We ran PBEsol on Zr4CN (space group Cmmm, orthorhombic) (remark: without LO-TO splitting) and found that its highest Γ-point phonon frequency is 596 cm-1. We ran HSE06 on Sn2Mg2Se3Te (space group Cm, monoclinic) and found that its cell volume per atom is 25.7 Å3/atom. When Ba3SrAg4Te6 (space group Cm) is calculated with r2SCAN, the hole eff. mass (directional harmonic avg.) is 0.399 m₀. When BAlAs2 (space group Pmm2, orthorhombic) (biaxially strained by -3% in the (001) plane) is calculated with PBEsol, the softest optical mode frequency at q = 0 (negative if unstable) is 51.00 cm-1. When Cu4PdSb (space group F-43m, cubic) (P = 12 GPa) is calculated with HSE06, the softest optical mode frequency at q = 0 (negative if unstable) is 47.38 cm-1. When Zn4SSe3 (space group P3m1, trigonal) (P = 1.5 GPa) is calculated with Stillinger-Weber (force field), the cell volume per atom is 21.6 Å3/atom. When CaWO4 (space group I41/a) (at 3 GPa) is calculated with HSE06 (remark: without LO-TO splitting), the highest Γ-point phonon frequency is 956 cm-1. In the lab, CaWO4 (I41/a) at ambient pressure shows a highest zone-centre phonon of 910 cm⁻¹ (spontaneous Raman). We ran HSE06 on AgTlSe2 (space group R-3m) and found that its softest optical mode frequency at q = 0 (negative if unstable) is -64.36 cm-1. When anti-Ruddlesden-Popper Ca4Sb2O (space group I4/mmm) is calculated with r2SCAN0, the calculated lowest direct band-gap energy E_dir is 2.844 eV. We ran r2SCAN on BiTlAu2Cl6 (space group R-3, rhombohedral) (remark: doubtful: it relaxed to a cell whose proportions differ from the given one's by over 8%) and found that its ⟨ε∞⟩ is 4.269 and its zero-frequency electronic refractive index (directional average) is 2.066. We ran MACE-MPA-0 (machine-learned potential) on CdPt5 (space group P4/mmm, tetragonal) and found that its softest optical mode frequency at q = 0 (negative if unstable) is 48.60 cm-1. When RuAsSe (space group P2_1/c, monoclinic) is calculated with HSE06, the cell volume per atom is 17.3 Å3/atom.